## Lu (lutetium) [P63/mmc]
r²SCAN results
V/N: 29.1 Å3/atom
lab value: volume = 29.50 Å³/atom (diffraction)

## Hg3NF3 [Pm-3m]
PET-MAD-S 1.6 (machine-learned potential) results
V/N: 16.0 Å3/atom

## ordered SrHf0.5Ti0.5O3 [P4/mmm]
MACE-MPA-0 (machine-learned potential) results
V/N: 13.2 Å3/atom

## PbSnTl2I6 [P4/m]
optB88-vdW results
V/N: 46.7 Å3/atom